copper aluminum sulfide CuAlS2 [Pna21]; HSE06; calculated least direct gap 3.30 eV; density 3.43 g/cm³; energy above competing phases -84 meV/atom [experimental value: CuAlS2 (chalcopyrite, I-42d): band gap = 3.35 eV, density = 3.47 g/cm³]
Ag2BeSiO4 [C2221]; r2SCAN; calculated least direct gap 1.75 eV
Ca4CoHf5O28TaTi5 [P1]; HSE06; calculated least direct gap 4.20 eV; calculated band gap with spin-orbit coupling 4.17 eV
SSe5 [C2/c]; HSE06; calculated least direct gap 1.65 eV
BrF5Sr [P-1]; PBE0; calculated least direct gap 6.39 eV; calculated band gap with spin-orbit coupling 6.24 eV; density 3.31 g/cm³; energy above competing phases 8 meV/atom
CdK2Se2SiTe2 [Fmm2]; r2SCANh; calculated least direct gap 2.51 eV; calculated band gap with spin-orbit coupling 2.39 eV; density 4.26 g/cm³; energy above competing phases 31 meV/atom
rhodium iridium selenide RhIrSe3 [P21/c]; HSE06; calculated least direct gap 0.60 eV
orthorhombic Bi4O12Ti3 [Aea2]; HSE06; calculated least direct gap 4.10 eV; density 7.90 g/cm³; energy above competing phases 2 meV/atom [experimental value: density = 7.85 g/cm³ (orthorhombic)]
PKU-5 (Al4B6O15); HSE06; calculated least direct gap 7.95 eV
Be2Mg3N2O2 [R-3m]; HSE06; calculated least direct gap 5.12 eV; density 3.36 g/cm³; energy above competing phases 3 meV/atom
AsSe2Te [P1]; HSE06; calculated least direct gap 1.02 eV; calculated band gap with spin-orbit coupling 0.81 eV
Zn(OH)2·H2O [P31c]; HSE06; calculated least direct gap 5.39 eV
BiNbO4 [P2/c]; HSE06; calculated least direct gap 3.32 eV [experimental value: BiNbO4 (P-1): band gap = 3.36 eV (powder, diffuse reflectance)]
magnesium titanium chloride MgTiCl6 [P-31m]; r2SCAN+rVV10; calculated least direct gap 2.03 eV
BaMg2BiSb [P2/m]; r2SCAN; calculated least direct gap 1.13 eV
CuAu-ordered InGaP2 [P-4m2]; HSE06; calculated least direct gap 1.82 eV [experimental value: Ga0.5In0.5P (alloy, F-43m): band gap = 1.85 eV (direct)]
BaLa2MnN5 [I4/mcm]; HSE06; calculated least direct gap 0.25 eV
indium molybdenum telluride InMoTe3 [Pm]; HSE06; calculated least direct gap 1.22 eV
zinc zirconium chloride ZnZr6Cl12 [R-3]; HSE06; calculated least direct gap 1.20 eV
RbHf6(CN2)2F21 [Cm]; r2SCANh; calculated least direct gap 4.93 eV; calculated band gap with spin-orbit coupling 4.91 eV; density 5.11 g/cm³; energy above competing phases 31 meV/atom
indium gallium nitride InGa2N3 [Cc]; HSE06; calculated least direct gap 2.16 eV
Ge4MgSe5 [R3m]; HSE06; calculated least direct gap 0.64 eV
tin telluride SnTe [Pnma]; HSE06; calculated least direct gap 0.94 eV [experimental value: SnTe (NaCl type, Fm-3m): band gap = 0.18 eV (at L)]
cubic double perovskite Ba2O6ScTa; HSE06; calculated least direct gap 4.68 eV; calculated band gap with spin-orbit coupling 4.61 eV [experimental value: band gap = 4.66 eV (powder, diffuse reflectance)]